First-principles data

| Crystal | Space group | Case | Theory | Remark | Result | observed |
|---|---|---|---|---|---|---|
| beta-B2CaH8 | P42/m | Al_B defect, on 1 of 8 sublattice sites | DFT-LDA | - | computed maximum gap around the Fermi energy 4.210 eV; computed energy separation between the highest filled and lowest empty states 4.210 eV | - |
| In4GaAl2N7 | Cm | - | DD-RSH-CAM | - | computed maximum gap around the Fermi energy 1.889 eV; computed energy separation between the highest filled and lowest empty states 1.889 eV | - |
| Cd3S2Te | P63mc | - | SCAN+rVV10 | - | computed maximum gap around the Fermi energy 0.290 eV; computed energy separation between the highest filled and lowest empty states 0.290 eV | - |
| BaPdTe | P63/mmc | neutral V_Ba defect, 24-atom host supercell | HSE | - | computed maximum gap around the Fermi energy 0.584 eV; computed energy separation between the highest filled and lowest empty states 0.000 eV | - |
| As4K7Ta | Pmn21 | neutral V_As defect (6-fold site), 24-atom host supercell | HSE | - | computed maximum gap around the Fermi energy 0.452 eV; computed energy separation between the highest filled and lowest empty states 0.400 eV; net magnetic moment of the simulation cell (spin only) 1 μ_B; largest on-site spin moment 0.227 μ_B | undoped As4K7Ta (Pmn21): band gap = 1.8 eV |
| AuCsSSe2 | C2/c | neutral V_S defect, 30-atom host supercell | DFT-LDA | - | computed maximum gap around the Fermi energy 1.135 eV; computed energy separation between the highest filled and lowest empty states 1.135 eV | - |
| K2Pd3Te4 | Fmmm | Se_Te defect, on 1 of 16 sublattice sites | HSE | - | computed maximum gap around the Fermi energy 1.025 eV; computed energy separation between the highest filled and lowest empty states 1.025 eV | - |
| Cd4MnSe4Te | I-4 | I_Te defect, on 1 of 4 sublattice sites | HSE06+SOC | - | computed maximum gap around the Fermi energy 1.077 eV; largest on-site spin moment 4.492 μ_B; largest magnitude of the atomic orbital moment μL 0.005 μ_B | - |
| 1T-HfSe2 | P-3m1 | S substituting for Se, 1 in 18 | rVV10 | - | computed maximum gap around the Fermi energy 0.453 eV; computed energy separation between the highest filled and lowest empty states 0.453 eV | undoped HfSe2 (P-3m1): band gap = 1.13 eV |
| Gd4Nb4O15P | P1 | - | HISS | doubtful | computed maximum gap around the Fermi energy 1.923 eV | - |
| CaFeO5Sb | C2/c | neutral Xe_i defect, 32-atom host supercell | Hartree-Fock | - | computed maximum gap around the Fermi energy 12.41 eV; computed energy separation between the highest filled and lowest empty states 12.41 eV | - |
| MgPb2Se4Sn | P-1 | - | HSE | - | computed maximum gap around the Fermi energy 0.773 eV; computed energy separation between the highest filled and lowest empty states 0.773 eV | - |
| double perovskite GeLa2MgO6 | - | W_La defect, on 1 of 6 sublattice sites | HSE | doubtful | computed maximum gap around the Fermi energy 2.876 eV | - |
| Cd2La2O2PSb | P4mm | - | DSH | - | computed maximum gap around the Fermi energy 1.442 eV; computed energy separation between the highest filled and lowest empty states 1.442 eV | - |
| orthorhombic GaLaO3 | Pnma | - | OFR2 | - | computed maximum gap around the Fermi energy 3.724 eV; computed energy separation between the highest filled and lowest empty states 3.724 eV | band gap = 4.4 eV |
| Pb3S2Se | Cm | neutral S_Pb defect (site 6 of 6), 36-atom host supercell | HSE | - | computed maximum gap around the Fermi energy 0.783 eV; computed energy separation between the highest filled and lowest empty states 0.783 eV | - |
| Bi2O4Sr | C2/m | S_O defect (site 2 of 4), on 1 of 16 sublattice sites | DD-r2SCANH | - | computed maximum gap around the Fermi energy 4.300 eV; computed energy separation between the highest filled and lowest empty states 4.300 eV | - |
| O8P2RbTa | C2/m | neutral Ta_i defect, 36-atom host supercell | GGA-PBEsol | - | computed maximum gap around the Fermi energy 2.549 eV; computed energy separation between the highest filled and lowest empty states 0.241 eV | - |
| N11PSr8Ta4 | C2 | - | GGA-PBEsol | - | computed maximum gap around the Fermi energy 2.071 eV; computed energy separation between the highest filled and lowest empty states 2.071 eV | - |
| As2S5 | C2/c | - | DD-r2SCANH | - | computed maximum gap around the Fermi energy 2.447 eV; computed energy separation between the highest filled and lowest empty states 2.447 eV | As2S5 (amorphous): optical gap = 2.2 eV (optical absorption edge) |
| HfTiS3Se | Cm | N substituting for S (site 6 of 6), 1 in 18 | HSE06+D3(BJ) | - | computed maximum gap around the Fermi energy 0.742 eV; computed energy separation between the highest filled and lowest empty states 0.000 eV | - |
| wurtz-stannite Ag2CdS4Si | - | Te_S defect (site 1 of 3), Te doping level: 6.25% | B3LYP | - | computed maximum gap around the Fermi energy 1.972 eV; computed energy separation between the highest filled and lowest empty states 1.972 eV | undoped Ag2CdS4Si (Pmn21): band gap = 2.56 eV (powder, diffuse reflectance) |
| Fr3MnO4 | Imm2 | S_O defect (6-fold site), on 1 of 16 sublattice sites | HSE | - | computed maximum gap around the Fermi energy 2.815 eV; computed energy separation between the highest filled and lowest empty states 2.815 eV; net magnetic moment of the simulation cell (spin only) 8 μ_B; largest on-site spin moment 1.666 μ_B | - |
| BaCaMnTe3 | Cmcm | - | HSE | not the ground state | computed maximum gap around the Fermi energy 1.987 eV; computed energy separation between the highest filled and lowest empty states 1.987 eV; largest on-site spin moment 4.438 μ_B | - |
| KLaO2 | P63/mmc | neutral V_O defect, 32-atom host supercell | HSE | - | computed maximum gap around the Fermi energy 3.550 eV; computed energy separation between the highest filled and lowest empty states 1.085 eV | - |
| Cu2Se2Sr | P-3m1 | neutral V_Sr defect, 45-atom host supercell | HSE | - | computed maximum gap around the Fermi energy 1.676 eV; computed energy separation between the highest filled and lowest empty states 0.000 eV | - |
| AgF2Na | R-3m | - | DSH | - | computed maximum gap around the Fermi energy 5.662 eV; computed energy separation between the highest filled and lowest empty states 5.662 eV | - |
| ordered MgS0.25Te0.75 | Pmn21 | Se_S defect, on 1 of 4 sublattice sites | DFT-LDA | - | computed maximum gap around the Fermi energy 2.219 eV; computed energy separation between the highest filled and lowest empty states 2.219 eV | - |
| LaYO3 | P-6m2 | N substituting for O, 1 in 18 | r²SCAN | - | computed maximum gap around the Fermi energy 1.404 eV; computed energy separation between the highest filled and lowest empty states 1.404 eV | - |
| Ba2IKO6 | R-3 | neutral V_O defect, 30-atom host supercell | SCAN0 | - | computed maximum gap around the Fermi energy 4.439 eV; computed energy separation between the highest filled and lowest empty states 4.439 eV | - |
| BeS3Se3Zn5 | Cm | Te_S defect (site 2 of 3), on 1 of 9 sublattice sites | HSE | - | computed maximum gap around the Fermi energy 2.831 eV; computed energy separation between the highest filled and lowest empty states 2.831 eV | - |
| Pb5S3Se3Sn | Pmm2 | N_S defect (site 1 of 3), on 1 of 12 sublattice sites | HSE | - | computed maximum gap around the Fermi energy 0.319 eV; computed energy separation between the highest filled and lowest empty states 0.000 eV | - |